DFT results

At the DFT-r2SCAN level, Pb3(AsO4)2 in P2_1/c shows a magnetic moment of 0.0 μB per atom.
At the DFT-r2SCAN level, Cs5Co9CuAs10 in P-1 shows a magnetic moment of 0.0 μB per atom.
According to DFT-r2SCAN, Y2Cu3Zn8Al6 in R-3m has a magnetic moment of 0.0 μB per atom.
At the DFT-r2SCAN level, Sn5TeS4 in Cc shows a magnetic moment of 0.0 μB per atom.
According to DFT-r2SCAN, Na4Li2O in P-3m1 has a magnetic moment of 0.0 μB per atom.
According to DFT-r2SCAN, LiBa2AlSi2 in Ibam has a magnetic moment of 0.0 μB per atom.
At the r2SCAN+rVV10 level, Rb3Ag2GaSeS3 in P2_1/c shows a magnetic moment of 0.0 μB per atom.
According to DFT-r2SCAN, BaIr2Si2 in P2_1/c has a magnetic moment of 0.0 μB per atom.
According to DFT-HSE06, Li2CuVS4 in P-42m has a magnetic moment of 0.0 μB per atom.
According to r2SCAN+U, FeAu2RhO4 in P2/m has a magnetic moment of 0.0 μB per atom.
According to DFT-r2SCAN, MgRhAl4 in Pmma has a magnetic moment of 0.0 μB per atom.
At the DFT-PBEsol level, CrTaN2 in P6_3/mmc shows a magnetic moment of 0.0 μB per atom.
According to r2SCAN+rVV10, YInSe3 in R3m has a magnetic moment of 0.0 μB per atom.
At the DFT-r2SCAN level, Mn3Fe4Co8Ga in Pm-3m shows a magnetic moment of 2.0 μB per atom.
At the r2SCAN+D4 level, SiTe2 in R-3m shows a magnetic moment of 0.0 μB per atom.
At the DFT-r2SCAN level, MgRh2PdBi2 in Cmmm shows a magnetic moment of 0.0 μB per atom.
According to r2SCAN+rVV10, Nb4SnTe in P4mm has a magnetic moment of 0.0 μB per atom.
According to r2SCAN+D4, Y2C electride in R-3m has a magnetic moment of 0.1 μB per atom.
At the revTPSS level, W2CuGa2Al3 in P-4m2 shows a magnetic moment of 0.0 μB per atom.
At the DFT-r2SCAN level, MgSnVO3F3 in Pca21 (remark: the magnetic order is undecided) shows a magnetic moment of 0.2 μB per atom.
According to r2SCAN+rVV10, CdSb2S4 in C2/m has a magnetic moment of 0.0 μB per atom.
According to DFT-r2SCAN, ScRu2Ga in Fm-3m has a magnetic moment of 0.0 μB per atom.
According to DFT-r2SCAN, β-Sr2SiO4 has a magnetic moment of 0.0 μB per atom.
According to r2SCAN+U, LaMoO4 in C2/c has a magnetic moment of 0.0 μB per atom.
At the DFT-r2SCAN level, BaLaY3Si3O13 in P-1 shows a magnetic moment of 0.0 μB per atom.
According to DFT-r2SCAN, K5Sr2O2 in P4/mmm has a magnetic moment of 0.0 μB per atom.
According to r2SCANh, NaAu3Ga4S8 in P2 has a magnetic moment of 0.0 μB per atom.
At the DFT-r2SCAN level, KBa2CrNbReO9 in P6_3/mmc (remark: the magnetic order is undecided) shows a magnetic moment of 0.0 μB per atom.
According to DFT-r2SCAN, MoSi in P-6m2 has a magnetic moment of 0.0 μB per atom.
According to DFT-r2SCAN, NaB12 in I-42m has a magnetic moment of 0.0 μB per atom.
At the r2SCAN+U level, YTiO3 in P2_1 shows a magnetic moment of 0.0 μB per atom. In experiments on YTiO3 (orthorhombic GdFeO3-type perovskite, Pnma), the saturation moment per atom is 0.16 μB (single crystal, magnetometry).
At the r2SCAN+rVV10 level, Be9Sn4Te13 in P3m1 shows a magnetic moment of 0.0 μB per atom.